Calculations on In3GaP4 (space group P-43m) (-1% biaxial strain in the (001) plane) with DFT (PBEsol) yield a directionally averaged hole effective mass (harmonic mean) of 0.149 m_e, a strain energy Es of 1.540 meV/atom and a direction-averaged in-plane stress σip (positive for tension) of -1.017 GPa.
With DFT-LDA, we obtain for MgCdGe2O6 (space group R3) a cell volume per atom of 10 Å3/atom.
Calculations on Li3Ti8O16 (space group P-4m2) (+1.5% uniaxial strain along [001]) with GFN1-xTB (tight binding) yield a density of states N(E) averaged over approximately EF ± 0.4 eV of 0.440 states/eV per atom, a strain energy Es of 0.564 meV/atom and a uniaxial normal stress (compression negative) of 1.426 GPa.
With vdW-DF-cx, we obtain for Si12 Ti1 V4 Zr1 (space group No. 3) a formation enthalpy of -0.5 eV/atom.
With r2SCAN meta-GGA, we obtain for Al3 Co1 (space group No. 187) a density of states N(E) averaged over approximately EF ± 0.2 eV of 0.510 states/eV per atom, a ⟨vF⟩ of 4.645 10⁵ m/s, a spin polarisation in the vicinity of the Fermi level of -12.88 % and a highest spin magnetic moment among all atomic sites of 0.830 Bohr magnetons.
Calculations on Bi1 Cu1 O3 Sr1 (space group No. 63) with SevenNet-l3i5 (machine-learned potential) yield a formation enthalpy of -1.3 eV/atom.
Calculations on Al1 In1 N2 (space group No. 156) (biaxially strained by +1.5% in the (0001) plane) with PET-OMat-S (machine-learned potential) yield a cell volume per atom of 14 Å3/atom.
As measured, CoPd3 (phase not stated) has an ordered moment of 2 μB (for Co, neutron diffraction). Calculations on L12 CoPd3 with DFT (PBE) yield a highest spin magnetic moment among all atomic sites of 2.067 Bohr magnetons, a Poisson's ratio (Voigt–Reuss–Hill average) of 0.331, a vL (polycrystal) of 4.872 km/s, a speed of sound (shear waves, polycrystal) of 2.450 km/s and a Debye temperature derived from elastic moduli of 335.9 K.
With DFT-LDA, we obtain for a 2D sheet of Pt1 S2 an E_vac − E_VBM of 6.3 eV.
Calculations on SnV4Ge5 (space group I-4) (on the lattice of SnSi4Ge5) with DFT-LDA yield a density of states N(E) averaged over approximately EF ± 0.2 eV of 0.731 states/eV per atom.
Calculations on LiAgTaNbO6 (space group R3) (+1% uniaxial strain along [1-100]) with DFT (PBEsol) yield a strain energy Es of 0.483 meV/atom and a uniaxial normal stress (compression negative) of 1.508 GPa.
Experiment gives B2 S3 (P21/c) a volume of 20.04 Å³/atom (diffraction). With r2SCAN+rVV10, we obtain for B2 S3 (space group No. 167) a cell volume per atom of 18 Å3/atom.
In experiments on Cu2 Se1 (phase not stated), the band gap is 1.4 eV. Calculations on Cu2 Se1 (space group No. 224) with DFT (PBEsol) yield a calculated E_gap of 1.4 eV.
Experimentally, unstrained HfO2 (P21/c) has a volume of 11.53 Å³/atom (diffraction). Calculations on rutile HfO2 (+2% strain applied along the [110] axis) with SevenNet-0+D3(BJ) (machine-learned potential) yield a cell volume per atom of 13 Å3/atom.
Experimentally, GeSe (gamma, hexagonal layered, P63mc) has a highest zone-centre phonon of 269 cm⁻¹ (Raman spectroscopy). With DFT-LDA, we obtain for rhombohedral GeSe (remark: without LO-TO splitting) an ω_max(Γ) of 143 1/cm.
Calculations on La1 P2 Pd2 (space group No. 139) with rev-vdW-DF2 yield a density of states N(E) averaged over approximately EF ± 0.2 eV of 0.287 states/eV per atom.